When Nb2CN (space group P3m1, #156) is calculated with DFT (PBE), the formation energy from the elements is -0.4 eV atom⁻¹.
When Al2GaYN4 (space group P3m1, #156) is calculated with DFT (PBE) (remark: without LO-TO splitting), the highest phonon wavenumber at q = 0 (without LO–TO splitting) is 784 cm⁻¹.
When Rb2SeCl3I3 (space group R3m, #160) (P = 6 GPa) is calculated with DFT (PBEsol), the harmonic mean of the directional hole effective masses is 0.672 m_e.
We ran PW91 on NiPdIrFe (space group Pmmm, #47) and found that its electronic density of states near the Fermi level (within about 0.2 eV) is 0.874 states/eV per atom, its average electron speed at the Fermi level is 3.397 10⁵ m/s, its spin polarization near the Fermi level is -6.51 % and its largest atomic spin magnetic moment is 3.096 μB.
When In5Cu6Ag (space group P3m1, #156) is calculated with DFT (PBEsol), the computed Eg is 0.0 eV.
When FeCs4O3 (space group P-1, #2) is calculated with PBE+U, the unit-cell edge length a is 7.215 Å, the lattice parameter b is 7.222 Å and the c lattice constant is 10.16 Å.
We ran PET-MAD-S 1.6 (machine-learned potential) on SnAgMgLi (space group F-43m, #216) and found that its volume is 19 Å³ per atom.
We ran r2SCAN meta-GGA on Fe3LaO6 (space group P3m1, #156) (remark: not the ground state; doubtful: it includes the strain energy of another functional's geometry) and found that its formation energy from the elements is -1.8 eV atom⁻¹.
We ran DFT (PBE) on a sheet of B2PN and found that its harmonic mean of the directional hole effective masses is 0.310 m_e.
We ran optB88-vdW on ScInN2 (space group R-3m) (-1.5% uniaxial strain along [0001]) and found that its E_strain is 2.636 meV per atom and its uniaxial stress (tension positive) is -4.544 GPa.
When PbCrO3 (space group Pm-3m) (on the lattice of PbVO3) is calculated with r2SCAN meta-GGA, the electronic density of states near the Fermi level (within about 0.2 eV) is 0.504 states/eV per atom, the spin polarization near the Fermi level is 99.95 % and the largest atomic spin magnetic moment is 2.211 μB. Experimentally, unstrained PbCrO3 (Pm-3m) has an ordered moment of 1.9 μB (for Cr, 4.2 K).
When GaAlInP3 (space group P3m1) (P3m1 order with 50% unlike pairs) is calculated with r2SCAN meta-GGA, the volume is 22 Å³ per atom.
When Sb2CO5 (space group Imm2, #44) (P = 1.5 GPa) is calculated with DFT-LDA, the volume is 12 Å³ per atom.
We ran DFT (PBE) on a sheet of Au2Se2Te and found that its average nearest-neighbor distance ⟨dNN⟩ is 2.689 Å, its separation of the outermost nuclei along the surface normal is 6.088 Å, its unit-cell edge length a is 3.922 Å and its ⟨d⟩ from the Au site to its 6 NNs is 2.732 Å.
When ilmenite NaSbO3 (space group R-3, #148) is calculated with DFT-LDA, the mean electronic dielectric constant ε∞ is 3.382, the mean long-wavelength refractive index is 1.839 and the birefringence Δn (ne − no) is -0.234. Experiment gives NaSbO3 (R-3) a refractive index of 1.75 (powder, commercial grade, about 95% pure) and a size of the birefringence of 0.21 (at 589 nm, optically negative, rotary compensator).
We ran rev-vdW-DF2 on CrInBr3 (space group P21/c, #14) (biaxially strained by -1.5% in the (001) plane, cell otherwise fixed) and found that its largest atomic spin magnetic moment is 3.637 μB, its E_strain is 2.151 meV per atom and its average of the two in-plane principal stresses (tension taken as positive) is -0.754 GPa.